At the G0W0 with spin-orbit coupling level, SnGe3O8 (Immm) shows a calculated bandgap energy of 3.9 eV.
According to HSE, AsF64Si15 (P-43m) has a calculated bandgap energy of 2.3 eV.
At the DD-r²SCANH with spin-orbit coupling level, BiO8V2Y (I-4m2) shows a calculated bandgap energy of 4.6 eV. When Bi0.5Y0.5VO4 (alloy, I41/amd) is measured, the band gap is 2.7 eV (diffuse reflectance onset).
At the r²SCANh level, Bi7Lu8O32Ta (C2) shows a calculated bandgap energy of 2.2 eV.
According to HSE, AgCdInS3 (I-42d) has a calculated bandgap energy of 1.6 eV.
According to HSE, Cd3In2Se6 (R3) has a calculated bandgap energy of 1.7 eV.
At the HSE level, N4TiY4 (R-3m) shows a calculated bandgap energy of 0.0 eV.
According to HSE, Mg2ScSbO6 (R3) has a calculated bandgap energy of 5.8 eV.
At the r²SCAN+rVV10 level, As2CrCuS6 (C2) shows a calculated bandgap energy of 0.8 eV.
At the DD-RSH-CAM with spin-orbit coupling level, Ca4ZnO5 (R-3m) shows a calculated bandgap energy of 6.4 eV.
At the HSE06+D3 level, BiSb7Te12 (C2/m) shows a calculated bandgap energy of 0.2 eV.
According to r²SCAN, AgLi8O24Ta7 (P1) has a calculated bandgap energy of 0.4 eV.